Task: estimate the PBEsol result for sodium indate (NaInO₂) [R3̄m].
Answer: lattice constant a 3.239 Å, c lattice constant 16.39 Å, theoretical density 5.680 g/cm3, mean nearest-neighbor separation 2.263 Å, minimum first-shell distance around In 2.204 Å and distance from indium to the furthest atom in its first coordination sphere 2.204 Å
Measurements on it find a = 3.235, c = 16.35 Å (CsCl2I type).

Q: What does PBEsol give for rock-salt zirconium monocarbide?
A: The lattice constant a is 4.669 Å, the theoretical density is 6.738 g/cm3, the mean nearest-neighbor separation is 2.334 Å, the minimum first-shell distance around Zr is 2.334 Å and the distance from zirconium to the furthest atom in its first coordination sphere is 2.334 Å.
As measured, ZrC (Fm-3m) has a = 4.689 Å (NaCl type) and a density of 6.63 g/cm³ (298 K).

Q: What does PBEsol give for zircon-type ZrSiO₄?
A: The lattice constant a is 6.618 Å, the c lattice constant is 5.986 Å, the theoretical density is 4.644 g/cm3 and the mean nearest-neighbor separation is 1.715 Å.
Experiment gives ZrSiO4 (I41/amd) a = 6.616 Å (zircon, X-ray diffraction) and a density of 4.6 g/cm³ (zircon, pycnometry).

Q: What does PBEsol give for CV₂ [P3̄m1]?
A: The lattice constant a is 2.859 Å, the c lattice constant is 4.479 Å, the theoretical density is 5.963 g/cm3 and the mean nearest-neighbor separation is 2.004 Å.
When it is measured, a = 2.9, c = 4.587 Å (Mo2C type) and the density is 5.75 g/cm³ (Mo2C type, x-ray).

Task: estimate the PBEsol result for rock-salt lanthanum arsenide.
Answer: lattice constant a 6.110 Å, theoretical density 6.227 g/cm3, mean nearest-neighbor separation 3.055 Å and average bond length from La to its 6 closest atoms 3.055 Å
Measurements on it find a = 6.14 Å (rock salt).

Q: What does PBEsol give for quartz (silicon dioxide) [P3₁21] ((0001) biaxial strain, ε = +0.5%)?
A: The lattice constant a is 4.983 Å, the c lattice constant is 5.448 Å, the theoretical density is 2.555 g/cm3, the mean nearest-neighbor separation is 1.621 Å, the minimum first-shell distance around O is 1.621 Å and the distance from oxygen to the furthest atom in its first coordination sphere is 1.624 Å.
In the lab, unstrained SiO2 (α-quartz (low quartz), P3121) shows a density of 2.65 g/cm³. In the lab, unstrained SiO2 (α-quartz, P3221) shows a = 4.916, c = 5.405 Å.

Q: What does PBEsol give for Zr₂CN [P4/mmm]?
A: The lattice constant a is 3.262 Å, the c lattice constant is 4.615 Å, the theoretical density is 7.050 g/cm3 and the mean nearest-neighbor separation is 2.307 Å.

Task: estimate the PBEsol result for zinc telluride (ZnTe).
Answer: lattice constant a 6.068 Å, theoretical density 5.738 g/cm3, mean nearest-neighbor separation 2.627 Å and average bond length from Zn to its 4 closest atoms 2.627 Å
Measurements on ZnTe (F-43m) find a = 6.104 Å (sphalerite) and a density of 5.72 g/cm³ (zincblende, 300 K).

Q: What does r2SCAN give for CaZn₂Sb₂ [P3̄m1]?
A: The lattice constant a is 4.441 Å, the c lattice constant is 7.463 Å, the theoretical density is 5.398 g/cm3 and the mean nearest-neighbor separation is 2.794 Å.
Experimentally, CaZn2Sb2 (P-3m1) has a = 4.434, c = 7.449 Å (trigonal CaAl2Si2 type, 173 K, single crystal x-ray diffraction).

Task: estimate the PBEsol result for defect chalcopyrite cadmium aluminum selenide [I4̄].
Answer: lattice constant a 5.743 Å, c lattice constant 10.74 Å, theoretical density 4.522 g/cm3, mean nearest-neighbor separation 2.440 Å and average bond length from Al to its 4 closest atoms 2.407 Å
Experimentally, it has a = 5.747, c = 10.68 Å (defect chalcopyrite, 298 K) and a density of 4.54 g/cm³ (tetragonal, chalcopyrite type, calculated from X-ray cell).

Q: What does PBEsol give for antifluorite Rb2Se [Fm-3m]?
A: The lattice constant a is 7.956 Å, the theoretical density is 3.297 g/cm3, the mean nearest-neighbor separation is 3.445 Å and the average bond length from Se to its 8 closest atoms is 3.445 Å.
When Rb2Se (Fm-3m) is measured, a = 8.019 Å (diffraction) and the density is 3.22 g/cm³.

Q: What does r2SCAN give for α-GeTe [R3m]?
A: The lattice constant a is 4.187 Å, the c lattice constant is 11.03 Å, the theoretical density is 5.957 g/cm3, the mean nearest-neighbor separation is 2.814 Å, the minimum first-shell distance around Te is 2.814 Å and the distance from tellurium to the furthest atom in its first coordination sphere is 3.292 Å.
As measured, it has a = 4.16, c = 10.677 Å (powder XRD) and a density of 6.14 g/cm³.

Q: What does PBEsol give for HfTaC₂ [P4/nmm]?
A: The lattice constant a is 3.195 Å, the c lattice constant is 9.032 Å, the theoretical density is 13.81 g/cm3 and the mean nearest-neighbor separation is 2.222 Å.
Experiment gives Ta0.5Hf0.5C (alloy, rock salt, Fm-3m) a density of 13.6 g/cm³ (X-ray diffraction).

Q: What does PBEsol give for Cu [Fm-3m]?
A: The lattice constant a is 3.567 Å, the theoretical density is 9.299 g/cm3, the mean nearest-neighbor separation is 2.522 Å and the average bond length from Cu to its 12 closest atoms is 2.522 Å.
As measured, it has a = 3.615 Å (fcc) and a density of 8960 kg/m³ (at STP).

Task: estimate the r2SCAN result for ordered Sc₀.₅Al₀.₅N [P4/nmm] ((001) biaxial strain, ε = +0.8%).
Answer: lattice constant a 3.106 Å, c lattice constant 8.397 Å, theoretical density 4.098 g/cm3, mean nearest-neighbor separation 1.997 Å, minimum first-shell distance around Sc 2.121 Å and distance from scandium to the furthest atom in its first coordination sphere 2.324 Å

Task: estimate the r2SCAN result for LiCu2Ge [Fm-3m].
Answer: lattice constant a 5.831 Å, theoretical density 6.924 g/cm3 and mean nearest-neighbor separation 2.525 Å
Experiment gives it a = 5.892 Å (diffraction).

Q: What does PBEsol give for B₂NP [P3m1] ((0001) biaxial strain, ε = +0.75%)?
A: The lattice constant a is 2.898 Å, the c lattice constant is 4.846 Å, the theoretical density is 3.138 g/cm3, the mean nearest-neighbor separation is 1.695 Å, the minimum first-shell distance around P is 1.852 Å and the distance from phosphorus to the furthest atom in its first coordination sphere is 1.972 Å.

Task: estimate the PBEsol result for NiAs-type nickel antimonide (-3% [0001] uniaxial strain).
Answer: lattice constant a 3.953 Å, c lattice constant 4.920 Å, theoretical density 9.002 g/cm3, mean nearest-neighbor separation 2.526 Å, minimum first-shell distance around Sb 2.593 Å and distance from antimony to the furthest atom in its first coordination sphere 2.593 Å
When unstrained NiSb (NiAs type, P63/mmc) is measured, a = 3.942, c = 5.155 Å. When unstrained NiSb (breithauptite, P63/mmc) is measured, the density is 8.23 g/cm³ (specific gravity).

Q: What does PBEsol give for GaAlPSb [Pmm2]?
A: The lattice constant a is 4.090 Å, the b is 4.093 Å, the c lattice constant is 5.801 Å, the theoretical density is 4.265 g/cm3, the mean nearest-neighbor separation is 2.462 Å and the minimum first-shell distance around Sb is 2.595 Å.

Q: What does PBEsol give for L10 AuCu ((001) biaxial strain, ε = +1.5%)?
A: The lattice constant a is 2.883 Å, the c lattice constant is 3.434 Å, the theoretical density is 15.15 g/cm3, the mean nearest-neighbor separation is 2.666 Å, the minimum first-shell distance around Au is 2.666 Å and the distance from gold to the furthest atom in its first coordination sphere is 2.883 Å.
In the lab, unstrained AuCu (tetra-auricupride, P4/mmm) shows a density of 15.03 g/cm³. In the lab, unstrained AuCu (P4/mmm) shows a = 2.8, c = 3.67 Å (diffraction).

Task: estimate the PBEsol result for NaCl-type potassium bromide (P = 6 GPa).
Answer: lattice constant a 6.087 Å, theoretical density 3.505 g/cm3, mean nearest-neighbor separation 3.044 Å, minimum first-shell distance around K 3.044 Å, distance from potassium to the furthest atom in its first coordination sphere 3.044 Å and volumetric strain -19.95 %
In experiments on KBr (NaCl type, Fm-3m) at ambient pressure, a = 6.6 Å (298 K). In experiments on KBr (cubic, Fm-3m) at ambient pressure, the density is 2.75 g/cm³ (specific gravity).

Task: estimate the r2SCAN result for Ge2SiC [P-4m2] (-3% uniaxial strain along [001]).
Answer: lattice constant a 3.600 Å, c lattice constant 4.992 Å, theoretical density 4.756 g/cm3, mean nearest-neighbor separation 2.142 Å, minimum first-shell distance around Si 2.305 Å and distance from silicon to the furthest atom in its first coordination sphere 2.305 Å

Q: What does PBEsol give for TiWMoAl [F4̄3m]?
A: The lattice constant a is 6.253 Å, the theoretical density is 9.634 g/cm3 and the mean nearest-neighbor separation is 2.708 Å.

Q: What does PBEsol give for ordered W₀.₅Mo₀.₅ [P4/nmm]?
A: The lattice constant a is 3.143 Å, the c lattice constant is 6.288 Å, the theoretical density is 14.96 g/cm3 and the mean nearest-neighbor separation is 2.719 Å.